First-principles data

Experiment gives Ni3Al (Pm-3m) a Debye temperature of 438 K (single crystal, from elastic constants, from elastic moduli, Leibfried method). When Ni3Al (Cmmm, #65) is calculated with HSE06, the transverse speed of sound in a polycrystal is 3.068 km/s and the elastic Debye temperature is 460.5 K.
We ran PBEsol on Hf3Si (Pmmn, #59) and found that its volume is 18.8 Å³ per atom.
When YScO4 (Cm, #8) (+0.5% equibiaxial strain in (001)) is calculated with r2SCAN, the energy relative to the unstrained cell is 0.389 meV/atom and the mean in-plane stress, positive in tension is 1.328 GPa.
We ran r2SCAN+D3(BJ) on TaMo2S5Te (P3m1, #156) and found that its formation energy is -0.96 eV per atom.
When Cs2MgClI3 (Immm) is calculated with PBEsol, the elastic Debye temperature is 114.9 K.
As measured, unstrained SiO2 (P42/mnm) has an optical gap of 8.75 eV (single crystal, 290 K, optical absorption threshold). When SiO2 (P6222, #180) (under uniaxial strain of +2.4% in the [0001] direction, other dimensions fixed) is calculated with M05-2X, the calculated smallest direct gap is 10.78 eV.
When PbCd2ZnSe4 (Cm, #8) is calculated with rSCAN (remark: doubtful: it includes the strain energy of another functional's geometry), the formation energy is -0.65 eV per atom.
When AlSCl (R3m, #160) (uniaxial strain ∥ [11-20]: -0.8%) is calculated with HSE06+D3, the volume is 23.7 Å³ per atom.
When BaSr4Y4 (I4/mmm, #139) is calculated with PBEsol, the density of states within about 0.2 eV of the Fermi level is 1.823 states/eV per atom, the shear modulus (Hill average) is 9.66 GPa, the Young's modulus (Hill average) is 25.15 GPa, the elastic constant C11 is 37.95 GPa, the elastic constant C12 is 5.71 GPa and the elastic constant C13 is 19.22 GPa.
We ran PBEsol on Co2Au3In2Bi (Pmm2) (at 8 GPa) and found that its net magnetic moment is 0.31 μB per atom.
Measurements on C4H10N2O4 (P212121) find an optical gap of 5.1 eV (single crystal, UV-vis absorbance and diffuse reflectance edge). When C4H10N2O4 (P212121) is calculated with LDA, the calculated smallest direct gap is 4.800 eV.
When CoNi3Si2 (P-6m2, #187) is calculated with PET-OMat-S (machine-learned potential), the volume is 10.9 Å³ per atom.
When Na2NiO3 (C2/m, #12) is calculated with PBEsol+DMFT, the largest lasting moment of a d shell in the paramagnet is 0.000 μB and the largest instantaneous moment of a d shell is 1.198 μB.
We ran BEEF-vdW on Cr2NiGe (P4/mmm) (remark: doubtful: it includes the strain energy of another functional's geometry) and found that its formation energy is 0.03 eV per atom.
We ran PBEsol on PtCo4Al5 (P4/m, #83) and found that its volume is 11.9 Å³ per atom.
In experiments on CuCNS (rhombohedral beta-CuCNS, R3m), the smallest direct gap is 3.84 eV (film, UV-vis absorption). When CuCNS (P63mc) (-2.4% uniaxial strain along [1-100], other dimensions held) is calculated with r2SCAN0, the calculated smallest direct gap is 4.576 eV.
We ran OFR2 on W2IrRh3Al2 (Cmmm) and found that its calculated band gap is 0.00 eV.
We ran r2SCAN+D3(BJ) on Sr3Mg2Ag2Bi4 (P-3m1, #164) (remark: doubtful: it includes the strain energy of another functional's geometry) and found that its formation energy is -0.73 eV per atom.
We ran PBEsol+DMFT on MnCr6Ga6 (Immm) and found that its largest lasting moment of a d shell in the paramagnet is 3.550 μB and its largest instantaneous moment of a d shell is 3.704 μB.
We ran PBEsol on Ni4In5 (I4/mmm, #139) and found that its formation energy is 0.20 eV per atom.
We ran PBEsol on TaNi (Pmma, #51) and found that its bulk modulus is 226 GPa.
We ran r2SCAN+rVV10 on Sr2ZnO2Cl2 (C2/m, #12) and found that its hole mass (harmonic mean over directions) is 2.300 m_e.
When Zr3Si5C8 (P3m1, #156) is calculated with HSE06, the calculated smallest direct gap is 1.477 eV.
We ran PBEsol on Cs2MoI6 (P-3m1) and found that its formation energy is -1.00 eV per atom.